Simulation summary

DD-RSH-CAM with spin-orbit coupling gives clinopyroxene MgGeO3 (space group C2/c) a calculated VBM–CBM gap of 6.63 eV. When MgGeO3 (Pbca) is measured, the optical gap is 5.68 eV (polycrystal, 295 K, diffuse reflectance).

PBEsol predicts that the (061) surface of ZrSi2 (space group Cmcm) has a surface formation energy of 1.74 J m-2.

r2SCANh predicts that Sr24AlSb8O3(BO3)7 (space group P-6m2) has a ΔHf of -2.59 eV/atom.

r²SCAN predicts that zinc-blende BeS has a net magnetic moment μ of 0.00 μB/atom.